First-principles data

Q: What does GFN1-xTB (tight binding) give for Ge2SiC in P-4m2 (-3% uniaxial strain along [001], other dimensions held)?
A: The N(E) within ~0.2 eV of EF is 0.087 states/eV per atom, the strain energy Es is 8.261 meV per atom and the uniaxial stress (tension positive) is -5.003 GPa.

Task: estimate the GGA-PBEsol result for YPd2In in Fm-3m.
Answer: bulk elastic modulus 119 GPa

Task: estimate the GGA-PBEsol result for GaAl2Sb3 in I-4m2.
Answer: density 4.650 g/cm³, mean NN distance 2.662 angstrom, length of lattice vector a 4.356 angstrom, cell parameter along the c axis 18.41 angstrom and average nearest-neighbor distance at the 4-coordinate Sb site 2.664 angstrom

Task: estimate the revTPSS result for ordered Sc0.5Al0.5N in P3m1.
Answer: directionally averaged hole effective mass (harmonic mean) 2.695 m_e

Task: estimate the r²SCAN result for Hf2CP in P-3m1 (remark: without LO-TO splitting).
Answer: highest-frequency Γ mode without LO–TO splitting 533 1/cm

Task: estimate the GGA-PBEsol result for WRu2Al in Fm-3m.
Answer: bulk elastic modulus 280 GPa

Q: What does PBE+D3 give for AuZn2 in Fm-3m?
A: The calculated bandgap energy is 0.00 eV.

Task: estimate the GGA-PBEsol result for B2 ScRu in Pm-3m.
Answer: λep 0.424 and electron mean free path λ (300 K) 9.403 nm

Task: estimate the r²SCAN result for AgLi in P-6m2.
Answer: phonon contribution to the basal-plane electrical resistivity at 300 K 5.749 μΩ-cm, c-axis electron-phonon resistivity at 300 K 7.829 μΩ-cm, λep 0.324 and electron mean free path λ (300 K) 15.55 nm

Q: What does PET-OMAD-S (machine-learned potential) give for ordered InSb0.75P0.25 in P-43m?
A: The bulk elastic modulus is 47 GPa.

Q: What does GGA-PBEsol give for L12 SnPt3 (remark: without LO-TO splitting)?
A: The highest-frequency Γ mode without LO–TO splitting is 177 1/cm.

Task: estimate the rev-vdW-DF2 result for SrCAs2 in R-3m.
Answer: average electron effective mass 0.23 m_e

Task: estimate the r²SCAN result for VTaTiC2 in R3m.
Answer: c-axis resistivity–mean free path product 22.14 10⁻¹⁶ Ω m²

Q: What does HSE06@PBE give for AgNO3 (silver nitrate) in R-3c?
A: The calculated direct band gap is 3.297 eV.

Q: What does r²SCAN give for Mo in Im-3m (at 10 GPa)?
A: The intrinsic resistivity at 300 K is 4.7 μΩ-cm.
In experiments on Mo (bcc, Im-3m) at ambient pressure, the resistivity is 5.4 μΩ cm (ideal (bulk) value).

Task: estimate the GGA-PBE result for NbN (niobium nitride) in P63mc (remark: doubtful: it includes the strain energy of another functional's geometry).
Answer: ΔE relative to P63/mmc 359.8 meV per atom

Task: estimate the PET-OMAD-S (machine-learned potential) result for AgHF2 in R-3m.
Answer: frequency of the lowest Γ-point optical mode (negative values denote imaginary frequencies) 109.8 1/cm

Q: What does WC give for chalcopyrite Ga0.5Al0.5As in I-42d?
A: The calculated bandgap energy is 1.18 eV.

Task: estimate the BLYP result for rock-salt zirconium carbide in Fm-3m ((001) biaxial strain, ε = +1.5%) (remark: doubtful).
Answer: c-axis unscreened plasma energy 2.968 eV

Q: What does PW91 give for PdRu in P4/mmm?
A: The N(E) within ~0.4 eV of EF is 1.393 states/eV per atom.

Task: estimate the r2SCAN+D3(BJ) result for AlGaO3 in R3m ((0001) biaxial strain, ε = -1%).
Answer: directionally averaged hole effective mass (harmonic mean) 1.426 m_e, strain energy Es 1.486 meV per atom and avg. in-plane stress (+ = tension) -2.494 GPa

Q: What does GGA-PBEsol give for AlGaScN3 in I4mm (under +1.5% shear between [110] and [001])?
A: The mean NN distance is 2.029 angstrom, the shortest Sc–X distance (X in the first shell) is 2.157 angstrom and the maximum first-shell Sc–neighbour separation r_max is 2.192 angstrom.

Task: estimate the GGA-PBEsol result for Ti3MgB8 in P6/mmm.
Answer: bulk elastic modulus 233 GPa

Task: estimate the r²SCAN result for rutile tin dioxide in P42/mnm ((001) biaxial strain, ε = -1%).
Answer: calculated direct band gap 1.825 eV
Experimentally, unstrained SnO2 (P42/mnm) has a band gap of 3.5 eV (approximate).

Q: What does PW91 give for zinc-blende gallium arsenide in F-43m ((001) biaxial strain, ε = -1%)?
A: The calculated direct band gap is 0.477 eV.
In the lab, unstrained GaAs (F-43m) shows a band gap of 1.35 eV (direct).

Q: What does PET-OMAD-S (machine-learned potential) give for spinel zinc thioaluminate?
A: The average κL at 300 K is 12.34 W/(m K) and the direction-averaged lattice contribution to the thermal conductivity at 300 K with every element isotopically pure is 12.56 W/(m K).

Q: What does GGA-PBEsol give for hcp magnesium?
A: The N(E) within ~0.2 eV of EF is 0.427 states/eV per atom, the GH is 20.31 GPa, the polycrystalline Young's modulus (Hill) is 51.71 GPa, the elastic stiffness coefficient c11 is 65.52 GPa, the elastic stiffness coefficient c12 is 26.44 GPa and the elastic stiffness coefficient c13 is 21.76 GPa.
When Mg (P63/mmc) is measured, the shear modulus is 17 GPa (approximate engineering value), the Young's modulus is 45 GPa (hexagonal), the C11 is 60 GPa (hcp, single crystal), the C12 is 25.7 GPa (hexagonal, single crystal, 298 K, adiabatic) and the C13 is 21.7 GPa (hexagonal, single crystal, 293 K, ultrasonic).

Q: What does HSE06@PBE give for InCl (indium(I) chloride) in Cmcm?
A: The calculated bandgap energy is 1.22 eV.

Q: What does GGA-PBEsol give for Cu2O (cuprous oxide) in Pn-3m (P = 8 GPa) (remark: without LO-TO splitting)?
A: The highest-frequency Γ mode without LO–TO splitting is 714 1/cm.
Measurements on Cu2O (cuprite, Pn-3m) at ambient pressure find a highest zone-centre phonon of 605 cm⁻¹ (single crystal, infrared reflectance with Kramers-Kronig transformation).

Task: estimate the r²SCAN result for zircon-type calcium chromate (remark: doubtful: it includes the strain energy of another functional's geometry).
Answer: formation energy -2.47 eV per atom
Measurements on it find a formation enthalpy of -1379 kJ/mol, or -2.382 eV/atom (tetragonal).

Task: estimate the GW (G₀W₀@PBE) result for rock-salt barium telluride in Fm-3m.
Answer: calculated direct band gap 2.859 eV

Q: What does GGA-PBEsol give for MgSe (magnesium selenide) in Cmc21?
A: The polycrystalline transverse sound velocity is 2.104 km s⁻¹ and the Debye temperature ΘD from the average sound velocity is 237.7 K.